CoH6Y [No. 166] was studied in DFT-r2SCAN, where its lowest optical-branch frequency at the BZ center (negative for an imaginary mode) equals 90.34 cm^-1, its relative permittivity εr (electronic contribution, averaged over directions) equals 6.958, its directionally averaged long-wavelength refractive index equals 2.638 and its ne − no equals 0.110.
Within DFT-PBEsol, AlB2N3 [No. 44] (-0.5% uniaxial deformation along [010]) is found to have a volume per atom of 7.2 Å^3/atom.
Zn5MgS6 [C2/m] was studied in DFT-PBEsol, where its K0 equals 83 GPa.
Within r2SCAN+SOC, NPTi2 [No. 160] is found to have a density of states within about 0.2 eV of the Fermi energy of 0.134 states/eV per atom.
TaRhFe [P63/mmc] was studied in PBEsol+DMFT, where its largest local d moment surviving at long times in the paramagnet equals 0.392 μB, its maximum short-time (τ = 0) d-shell moment equals 1.743 μB and its quasiparticle mass enhancement equals 1.394.
Within DFT-HSE06, NiPb2Sn2 [No. 71] is found to have a calculated energy gap of 0.00 eV.
Within GFN1-xTB (tight binding), NbWSSe3 [P3m1] (+1.6% biaxial strain in the (0001) plane) (remark: doubtful: it relaxed to a cell whose proportions differ from the given one's by over 8%) is found to have a density of states within about 0.2 eV of the Fermi energy of 0.823 states/eV per atom, an E_strained − E_unstrained of 4.626 meV/atom and a mean in-plane stress σ∥ (positive = tensile) of 2.490 GPa.
CaZn2PBr3 [Pm] was studied in DFT-r2SCAN (remark: without LO-TO splitting), where its highest-frequency Γ mode without LO–TO splitting equals 376 cm^-1.
Within DFT (LDA), Zr3S2Te4 [P3m1] is found to have a density of states within about 0.2 eV of the Fermi energy of 0.266 states/eV per atom.
BrF4I3Rb4 [No. 38] (uniaxially strained by +1.5% along [001], zero transverse strain) was studied in CAM-B3LYP, where its calculated energy gap equals 5.53 eV.
Within HISS, BiBr6CsZn [No. 149] is found to have a calculated minimum direct band gap of 4.697 eV.
Within DFT (LDA), Ag2Br6Te [No. 148] is found to have an enthalpy of formation of -0.78 eV/atom.
Within OFR2, Mg2Se3Te3Zn4 [No. 156] is found to have an enthalpy of formation of -0.75 eV/atom.
Within MEAM (force field), FeMn3Ni2 [No. 123] (under biaxial strain of +1.5% in the (110) plane) is found to have a lowest optical-branch frequency at the BZ center (negative for an imaginary mode) of 124.1 cm^-1.
fluorite CaF2 (-0.75% uniaxial deformation along [111]) was studied in GW (G0W0@r2SCAN), where its calculated minimum direct band gap equals 11.15 eV. Experiment gives unstrained CaF2 (Fm-3m) a smallest direct gap of 12.1 eV (far-UV reflectance).
AgMg4Zr [No. 123] was studied in DFT-PBEsol, where its stiffness matrix element C33 equals 65.30 GPa, its stiffness matrix element C44 equals 59.17 GPa, its Poisson's ratio (Voigt–Reuss–Hill average) equals 0.246, its longitudinal sound velocity vl (polycrystalline) equals 5.034 km/s, its vt (polycrystal) equals 2.921 km/s and its elastic Debye temperature θD equals 353.4 K.
Within DFT-HSE06, GeIrLiZr [No. 216] is found to have a calculated minimum direct band gap of 2.769 eV, a harmonic average of the effective mass of holes over crystal directions of 0.586 m_0, an arithmetic mean of the Voigt and Reuss shear moduli of 81.13 GPa, a polycrystalline Young's modulus (Hill) of 209.3 GPa, a stiffness matrix element C11 of 235.6 GPa and a stiffness matrix element C12 of 131.5 GPa.
Within CHGNet 0.3.0 (machine-learned potential), Al3Fe2Ga [No. 5] (under biaxial strain of -0.5% in the (001) plane) is found to have an E_strained − E_unstrained of 0.457 meV/atom and a mean in-plane stress σ∥ (positive = tensile) of -1.155 GPa.
Within DFT-PBEsol, Cu5SbZr [No. 123] is found to have a lowest optical-branch frequency at the BZ center (negative for an imaginary mode) of 56.66 cm^-1.
Within DFT (LDA), ZrAgCu4 [F-43m] is found to have a density of states within about 0.2 eV of the Fermi energy of 0.556 states/eV per atom.
Within r2SCAN+SOC, GeS2 [No. 43] is found to have a volume per atom of 27.8 Å^3/atom. In the lab, GeS2 (Fdd2) shows a volume of 24.82 Å³/atom (diffraction).
HNaSe [No. 11] was studied in DFT-PBEsol, where its harmonic average of the effective mass of holes over crystal directions equals 0.566 m_0, its arithmetic mean of the Voigt and Reuss shear moduli equals 7.09 GPa, its polycrystalline Young's modulus (Hill) equals 19.04 GPa, its Poisson's ratio (Voigt–Reuss–Hill average) equals 0.342 and its longitudinal sound velocity vl (polycrystalline) equals 3.124 km/s.
Ag2F6RbRh [No. 148] (under biaxial strain of +0.8% in the (11-20) plane) was studied in WC, where its volume per atom equals 16.6 Å^3/atom.
Ni2PdRuSi2 [No. 99] was studied in DFT-r2SCAN, where its enthalpy of formation equals -0.55 eV/atom.
Within DFT-HSE06, Cl6CsGaPb [No. 149] (using the CsPbInCl6 cell parameters) is found to have a calculated minimum direct band gap of 4.864 eV.
Within MACE-MPA-0 (machine-learned potential), Cu3Mg2W [No. 123] is found to have a volume per atom of 14.6 Å^3/atom.
HfSnTi2 [No. 47] was studied in DFT-PBEsol, where its lowest optical-branch frequency at the BZ center (negative for an imaginary mode) equals 108.9 cm^-1, its electron-phonon mass enhancement parameter λ equals 0.571 and its conduction-electron mean free path at 300 K equals 2.694 nm.
Within DFT-PBEsol, Cu2Ir [No. 12] is found to have a lowest optical-branch frequency at the BZ center (negative for an imaginary mode) of 87.75 cm^-1.
HgNi [No. 221] (under biaxial strain of -0.75% in the (001) plane) was studied in DFT (LDA), where its density of states within about 0.2 eV of the Fermi energy equals 0.621 states/eV per atom and its mean Fermi velocity ⟨vF⟩ equals 5.382 10⁵ m/s.
Pt2S2Se4Ti [No. 156] (-1.5% biaxial (0001) strain at constant perpendicular cell length) was studied in GFN1-xTB (tight binding) (remark: doubtful: it relaxed to a cell whose proportions differ from the given one's by over 8%; without LO-TO splitting), where its highest-frequency Γ mode without LO–TO splitting equals 282 cm^-1.
Ag2Pd3Zn [No. 123] was studied in DFT-r2SCAN, where its density of states within about 0.2 eV of the Fermi energy equals 0.277 states/eV per atom.
Within DFT-PBEsol, Na2In2S3Se [C2] is found to have a vt (polycrystal) of 1.549 km/s and an elastic Debye temperature θD of 173.0 K.